DFT results

| Crystal | Symmetry | System | experimental value | Functional | Result |
|---|---|---|---|---|---|
| alpha-tungstic oxide | P4/ncc | (001) in-plane biaxial strain of -1% | unstrained WO3 (P21/c): density 7.16 g/cm³ (crystalline, approximate); unstrained WO3 (P4/ncc): a = 5.288, c = 7.863 Å (diffraction) | r2SCAN | unit-cell parameter a 5.168 Å; c 7.982 Å; crystal density 7.222 g/cc; average nearest-neighbour interatomic distance 1.814 Å; longest O–neighbour distance in the first coordination sphere 1.892 Å; strain perpendicular to the (001) plane 0.444 % |
| Ti3MoCu2 | P-3m1 | - | - | PBEsol | bulk modulus K 158 GPa |
| Cd3In3P3Se2S | Cm | under 0.5 GPa | - | HSE06 | atomic volume 26.4 Å³ per atom |
| SrCaCuGa | R3m | - | - | MS-B86bl | electronic DOS in a window of about ±0.2 eV centered on the Fermi energy 0.771 states/eV per atom; average Fermi velocity 3.923 10⁵ m/s |
| SnSi3GeO9 | C2 | - | - | HSE06 | orientationally averaged effective hole mass (harmonic average) 3.743 mₑ; Hill-averaged shear modulus GH 64.60 GPa; VRH-averaged elastic modulus E 162.8 GPa; maximum phonon frequency at Γ (simulation cell) 1106 1/cm; ΔH_mix relative to SnGe4O9 (C2) and SnSi4O9 (C2) -25.08 meV/atom; Poisson's ratio from the Hill-averaged bulk and shear moduli 0.260 |
| TaNb4 | R-3m | - | - | PBEsol | wavenumber of the lowest-lying optical phonon at the Brillouin zone centre (negative if imaginary) 121.6 1/cm |
| Ca2CdAl7 | P4mm | - | - | PET-OMAD-S (machine-learned potential) | bulk modulus K 56 GPa |
| TiIrCu | I4mm | - | - | r2SCAN-L | ΔHf -0.52 eV per atom |